Calculated properties

At the r²SCAN+D3(BJ) level, MoSe<sub>2</sub> (P-6m2, no. 187) (at 1.5 GPa) shows a conduction-band effective mass of 0.63 m_0. When MoSe2 (1H monolayer, P63/mmc) is measured, the electron mass is 0.8 m_e (monolayer, temperature dependence of Shubnikov-de Haas oscillation amplitude). At the HSE06 level, In2PAs (Pm) (+0.8% biaxial strain in the (001) plane) shows a theoretical E<sub>gap</sub> of 0.79 eV. At the PET-OMat-S (machine-learned potential) level, Pd8Ni3Pt (P1) (+1.6% uniaxial strain along [100]) shows an atomic volume of 14.4 Å^3/atom. According to MS2, GeIn<sub>2</sub>S<sub>4</sub> (C2/m, no. 12) (remark: doubtful: it includes the strain energy of another functional's geometry) has a formation energy of -0.48 eV atom⁻¹. At the MACE-MPA-0 (machine-learned potential) level, Mn<sub>4</sub>Pd<sub>4</sub>Ni (I4/mmm, no. 139) shows an atomic volume of 15.0 Å^3/atom. According to PBEsol, PbFCl-type ZrOS has an elastic stiffness constant C<sub>33</sub> of 314.4 GPa, an elastic stiffness constant C<sub>44</sub> of 99.80 GPa, a Hill-averaged Poisson ratio of 0.276, a longitudinal wave speed c<sub>L</sub> in a polycrystal of 7.368 km s⁻¹, a polycrystalline transverse sound velocity of 4.100 km s⁻¹ and a θ<sub>D</sub> from the mean sound velocity of 572.0 K. According to PBEsol, ordered Cd<sub>0.8</sub>Zn<sub>0.2</sub>S (R3m, no. 160) (biaxial ε<sub>∥</sub> = +0.8%, (0001) plane) has a conduction-band effective mass of 0.12 m_0. According to N12, KTlBr<sub>2</sub> (R-3m, no. 166) (same cell size and shape as KTlI<sub>2</sub>) has a G<sub>H</sub> of 3.48 GPa, an isotropic Young's modulus in the Voigt–Reuss–Hill (VRH) scheme of 8.45 GPa, an elastic stiffness constant C<sub>11</sub> of 10.89 GPa, an elastic stiffness constant C<sub>12</sub> of 2.30 GPa and an elastic stiffness constant C<sub>13</sub> of 1.44 GPa.